First-principles data

tetragonal TiNb2B2 (space group No. 127) by r2SCAN => net magnetic moment 0.00 μB/atom
matlockite-type lead fluorobromide by HSE06 => static dielectric constant 89.6
tetragonal YAu2 (space group No. 139) by r2SCAN => formation energy -0.92 eV/atom; vs experimental value: formation enthalpy = -253.8 kJ/mol, or -0.8768 eV/atom (high-temperature direct synthesis calorimetry)
rhombohedral PbMg(CO3)2 (space group No. 148) by r2SCAN => electronic permittivity by r2SCAN 3.28
LaNi4Sn2 (space group I4/mcm) by r2SCAN => volume 16.7 Å³/atom
triclinic SiP2OF2 (space group No. 2) by HSE06 => calculated band gap 1.42 eV
beta-selenium dioxide (space group No. 26) by optB86b-vdW => volume 14.2 Å³/atom; vs experimental value: SeO2 (P42/mbc): volume = 14.75 Å³/atom (286 K, diffraction)
Ti3PdO (space group Pm-3m) by r2SCAN => density 6.49 g/cm³, energy above competing phases 39 meV/atom, cohesive energy 5.59 eV/atom, states at Fermi level 0.75 per eV per atom
orthorhombic TiNb3 (space group No. 63) by r2SCAN => density 7.62 g/cm³, energy above competing phases 16 meV/atom, cohesive energy 5.98 eV/atom, states at Fermi level 1.35 per eV per atom
1T-Sc2CCl2 (space group P-3m1) by the Bethe-Salpeter equation (on r2SCAN's bands) => binding energy of the lowest singlet exciton by the Bethe-Salpeter equation 0.314 eV, height of the first bright exciton above the lowest singlet 8 meV, total oscillator strength of the first bright exciton 3.02 per nm³, best-polarised oscillator strength of the first bright exciton 4.5 per nm³, height of the lowest singlet exciton above the lowest triplet 35.7 meV
monoclinic Ga2S3 (gallium(III) sulfide) (space group No. 15) by r2SCAN+rVV10 => net magnetic moment 0.00 μB/atom
hexagonal LaAl3C3 (space group No. 194) by r2SCAN => formation energy -0.26 eV/atom
tetragonal RbNbWO6 (space group No. 76) by r2SCAN => density 5.38 g/cm³, energy above competing phases -24 meV/atom, cohesive energy 6.19 eV/atom
rhombohedral Mg2AsI (space group No. 166) by r2SCAN => volume 27.0 Å³/atom
orthorhombic HfSBr2 (space group No. 71) by r2SCAN+rVV10 => volume 27.8 Å³/atom
monoclinic CaTaVO6 (space group No. 8) by r2SCAN => electronic permittivity 4.33
Ti2TaO (space group R-3m) by isotropic Eliashberg theory in PBEsol => superconducting temperature by isotropic Eliashberg theory 1.2 K
monoclinic KMgSiP2 (space group No. 12) by r2SCAN+rVV10 => calculated Kane energy of the transition across the least direct gap 0.10 eV, calculated height of the onset of absorption above the band gap 0.54 eV
monoclinic Zr5Ti9S28 (space group No. 10) by r2SCAN+rVV10 => formation energy -1.60 eV/atom
CaPtH6 (space group F-43m) by r2SCAN+rVV10 => net magnetic moment 0.00 μB/atom
α-bismuth triborate (space group No. 5) by HSE06 => calculated least direct gap 5.81 eV, density 4.73 g/cm³, energy above competing phases -7 meV/atom; vs experimental value: density = 4.8969 g/cm³ (single crystal)
tetragonal Cs2K8U5O20 (space group No. 139) by r2SCAN+rVV10 => static dielectric constant 11.8
hexagonal NdPt6B2 (space group No. 191) by r2SCAN+rVV10 => formation energy -0.71 eV/atom
rhombohedral Rb4RaSrAg2 (space group No. 160) by isotropic Eliashberg theory in PBEsol => superconducting temperature by isotropic Eliashberg theory 0.0 K
monoclinic Na5TaO5 (space group No. 15) by r2SCAN, of the electrons alone, at long wavelengths => refractive index 1.662, birefringence 0.084
rhombohedral Zn(NO3)2 (zinc nitrate) (space group No. 148) by DD-r2SCANH with spin-orbit coupling => excess of the least direct gap over the band gap by DD-r2SCANH 0.87 eV
LuSbO4 (space group C2/c) by r2SCAN => static dielectric constant 14.0
orthorhombic SbSeI (antimony selenoiodide) (space group No. 62) by r2SCAN+rVV10 => static dielectric constant 62.6
tetragonal SrSnF4 (space group No. 129) by r2SCAN => density 4.91 g/cm³, energy above competing phases 27 meV/atom, cohesive energy 4.74 eV/atom
triclinic MgBe2F6 (space group No. 1) by r2SCAN => density 2.37 g/cm³, energy above competing phases 59 meV/atom, cohesive energy 5.18 eV/atom
dolomite-type CaSn(BO3)2 by r2SCAN => density 4.17 g/cm³, energy above competing phases -16 meV/atom, cohesive energy 6.11 eV/atom; vs experimental value: density = 4.2 g/cm³ (nordenskiöldine)
trigonal La2TeI2 (space group No. 164) by HSE06 => calculated band gap 0.00 eV